KFeSSe in Cc, +3.6% biaxial strain parallel to (001)
functional: DFT-PBE
remark: not the ground state
volume: 28 Å³ per atom

trirutile CoTa2O6, alternating spin-up and spin-down (001) planes
functional: DFT-r2SCAN
calculated band gap: 1.6 eV
observed: CoTa2O6 (P42/mnm): optical gap = 3.22 eV (taking the gap as direct, at an unstated temperature, by diffuse reflectance, on a powder)

InGa2Al3Sb6 in P31m
functional: DFT-PBE
density: 4.745 g/cm³
mean distance to the nearest neighbour: 2.705 Å
lattice constant a: 7.682 Å
lattice constant c: 7.297 Å
mean distance from the Sb site to its 4 nearest neighbours: 2.724 Å

alpha-Ga2O3 in R-3c, -0.5% biaxial strain parallel to (11-20)
functional: DFT-PBE
remark: doubtful
hole mass (harmonic mean over directions): 1.397 m_e

ordered W0.5Mo0.5O3 in P21/m, P21/m ordered phase, 33% dissimilar pairs
functional: revTPSS
remark: doubtful: it includes the strain energy of another functional's geometry
energy relative to the P21/m order with 0% unlike pairs: -0.446 meV/atom

Cr9Os5Pt in Cmm2
functional: DFT-PBE
net moment: 0.0 μB per atom

MgCdW2O8 in P2, +3.6% uniaxial strain along [001]
functional: DFT-r2SCAN
remark: doubtful
shortest distance from Mg to its first shell of neighbours: 2.127 Å
longest distance from Mg to its first shell of neighbours: 2.178 Å

1T-SnSe2 in P-3m1
functional: r²SCAN+rVV10
calculated smallest direct gap: 1.466 eV
observed: smallest direct gap = 1.97 eV (CdI2 type, single crystal, 77 K, allowed direct transitions, optical absorption edge)

AgScS2 in R3m
functional: DFT-PBEsol
lowest optical phonon at the zone centre (negative if imaginary): 51.07 cm⁻¹

orthorhombic CaCl2 in Pnnm, -1.2% biaxial strain parallel to (010)
functional: DFT-PBE
remark: doubtful: the cell may not be fully relaxed
energy relative to the unstrained cell: 1.007 meV/atom
mean in-plane stress, positive in tension: -0.412 GPa

tetragonal SiS2 in I-42d
functional: PBE+D3(BJ)
energy of formation: -0.7 eV per atom
observed: SiS2 (Ibam): formation enthalpy = -250.6 kJ/mol (298 K)

Pb2Zr2N3F3 in Pmmm, at 15 GPa
functional: r²SCAN+rVV10
volume: 14 Å³ per atom

Ge3N4 in I-43d, +2.4% uniaxial strain along [110], other dimensions held
functional: DFT-PBEsol
remark: doubtful
hole mass (harmonic mean over directions): 1.464 m_e

ordered Ge0.25Si0.75O2 in C2, with the lattice vectors of SnSi3O8
functional: PBE+rVV10L+U
hole mass (harmonic mean over directions): 2.422 m_e

NaBiS2 in I41/amd, +1% biaxial strain parallel to (001)
functional: DFT-r2SCAN
volume: 24 Å³ per atom

PbBi2Te4 in I-4m2
functional: DFT (LDA)
energy of formation: -0.1 eV per atom
observed: PbBi2Te4 (R-3m): formation enthalpy = -150 kJ/mol

B20 MnSi in P213
functional: r²SCAN+rVV10
density of states within about 0.2 eV of the Fermi level: 0.408 states/eV per atom
spin polarisation near the Fermi level: -1.38 %
largest spin moment on one atom: 2.139 μB
observed: ordered moment = 0.4 μB (cubic B20, for Mn, 0 K)

GaSe, sheet, +2.4% biaxial strain in its plane
functional: DFT-PBEsol
mean distance to the nearest neighbour: 2.460 Å
height between the outermost atoms: 4.699 Å
shortest distance from Se to its first shell of neighbours: 2.484 Å
longest distance from Se to its first shell of neighbours: 2.484 Å

LiAgAuSn in F-43m
functional: DFT (LDA)
volume: 17 Å³ per atom

Ru2Co5Ge2Si2 in P3m1
functional: DFT-PBEsol
density of states within about 0.4 eV of the Fermi level: 1.022 states/eV per atom
spin polarisation near the Fermi level: -18.27 %
largest spin moment on one atom: 1.233 μB

VPt3Se8 in P2/m
functional: PBE+D3(BJ)
volume: 20 Å³ per atom

Cd2MnZnTe4 in Cm, uniaxial strain ∥ [100]: +3%
functional: DFT-PBE
net moment: 0.6 μB per atom

Ga3SbBi2 in P3m1
functional: PET-OMAD-S (machine-learned potential)
elastic constant C44: 17.07 GPa

ordered In0.25Ga0.75P in P3m1, with the lattice vectors of InGa3As4
functional: HSE03
calculated band gap: 1.0 eV

Mn2PCl in P3m1
functional: DFT (LDA)
remark: doubtful
density of states within about 0.2 eV of the Fermi level: 0.426 states/eV per atom
spin polarisation near the Fermi level: -22.95 %

Mo3Cr3Sn2 in R32
functional: LDA (VWN)
calculated band gap: 0.0 eV

Al3P2As in Imm2
functional: DFT-PBEsol
lowest optical phonon at the zone centre (negative if imaginary): 105.8 cm⁻¹
mean electronic relative permittivity: 8.721
long-wavelength refractive index (mean over directions): 2.953

B1 AlN
functional: PBEsol+D3(BJ)
remark: doubtful: it includes the strain energy of another functional's geometry
energy of formation: -1.5 eV per atom
observed: AlN (hexagonal, P63mc): formation enthalpy = -318 kJ/mol (298.15 K)

In2Si2O7 in C2/m, with the lattice vectors of In2Ge2O7
functional: DFT-r2SCAN
calculated band gap: 2.5 eV

nickeline (NiAs) in P63/mmc, at 2.5 GPa
functional: DFT-PBEsol
change in volume: -1.544 %

ordered BeI1.25Br0.75 in P1, -1.5% biaxial strain parallel to (001)
functional: DFT (LDA)
mean electron mass: 0.45 electron masses

La2S2Te in P-3m1
functional: DFT-r2SCAN
remark: without LO-TO splitting
top optical phonon: 249 cm⁻¹